Cd5S2Se2Te in I-4m2, #119, at 2 GPa by DFT (PBEsol) => ΔV/V_0 -3.406 %
hcp rhenium by DFT (PBE) => mean atomic volume 14.8 Å³/atom [observed: volume 14.71 Å³/atom (diffraction)]
orthorhombic InS in Pnnm, -2.25% biaxial strain in the (001) plane by DFT (PBEsol) => lattice constant a 4.259 angstrom, unit cell dimension b 10.46 angstrom, unit-cell edge length c 4.006 angstrom, density ρ 5.466 g/cc, mean nearest-neighbour distance 2.489 angstrom, shortest In nearest-neighbour distance 2.489 angstrom [observed: InS (Pnnm): a = 4.443, b = 10.642, c = 3.94 Å (diffraction, on the paper's own axes); unstrained InS (Pnnm): density 5.18 g/cm³]
BiIn2Al2As2Sb in Pmm2, #25, -2% uniaxial strain along [010] by PBE+D3 => total energy per atom referenced to zero strain 2.575 meV atom⁻¹, uniaxial stress (+ tensile, − compressive) -1.261 GPa